Simulation summary

- KInP2S7 (C2), -1.5% biaxial strain in the (001) plane: PBEsol a-axis lattice constant 8.629 Å, b-axis lattice constant 9.827 Å, unit-cell parameter c 6.396 Å, density 2.734 g/cm³, mean distance to the closest neighbouring atom 2.200 Å, minimum distance from K to its nearest neighbors 3.325 Å [measured: KInP2S7 (C2): a = 8.751, b = 9.969, c = 6.315 Å (X-ray diffraction on a twinned crystal, on the paper's own axes); unstrained KInP2S7 (phase not stated): density 2.686 g/cm³ (single crystal, calculated from X-ray cell)]
- CsI6PtRb (#216): r2SCAN a-axis lattice constant 11.47 Å, density 5.169 g/cm³, mean distance to the closest neighbouring atom 3.000 Å, minimum distance from Pt to its nearest neighbors 2.697 Å, maximum first-shell Pt–neighbour separation r_max 2.697 Å